First-principles data

rhombohedral Mn₂ScSbO₆ (R3)
functional: r²SCAN+U
calculated least direct gap: 2.81 eV

BiInSe3 (R3m)
functional: HSE06
calculated least direct gap: 1.62 eV
calculated band gap with spin-orbit coupling: 0.94 eV
density: 6.35 g/cm³
energy above competing phases: 24 meV/atom
observed: BiInSe3 (alloy, R-3m): band gap = 0.85 eV (film, optical)

CuAlO2 (P41212)
functional: HSE06
calculated least direct gap: 3.08 eV

orthorhombic BaHfSe₃ (Pnma)
functional: HSE06
calculated least direct gap: 1.12 eV
calculated band gap with spin-orbit coupling: 1.03 eV

cubic Tl₃TaSe₄ (I4̄3m)
functional: HSE06
calculated least direct gap: 2.79 eV
calculated band gap with spin-orbit coupling: 2.36 eV

monoclinic KLa₂AgTe₄ (P2₁/c)
functional: HSE06
calculated least direct gap: 2.04 eV
calculated band gap with spin-orbit coupling: 1.71 eV

orthorhombic ordered Sn₀.₅Ge₀.₅O₂ (Cmmm)
functional: HSE06
calculated least direct gap: 3.06 eV
calculated band gap with spin-orbit coupling: 3.06 eV
density: 6.66 g/cm³
energy above competing phases: 51 meV/atom

orthorhombic Zn₂InSbTe₂ (Imm2)
functional: HSE06
calculated least direct gap: 1.48 eV

Na2ZnGeTe4 (I-4)
functional: HSE06
calculated least direct gap: 2.03 eV
calculated band gap with spin-orbit coupling: 1.62 eV

hexagonal Ba₄Ca₈H₂₁F₃ (P6̄2m)
functional: HSE06
calculated least direct gap: 4.07 eV
calculated band gap with spin-orbit coupling: 3.89 eV

monoclinic CsBeSiH₅ (C2/m)
functional: r²SCANh
calculated least direct gap: 4.25 eV
density: 2.01 g/cm³
energy above competing phases: 15 meV/atom

rhombohedral Ir₈As₈Te₃Se₅ (R3)
functional: r²SCAN+rVV10
calculated least direct gap: 1.67 eV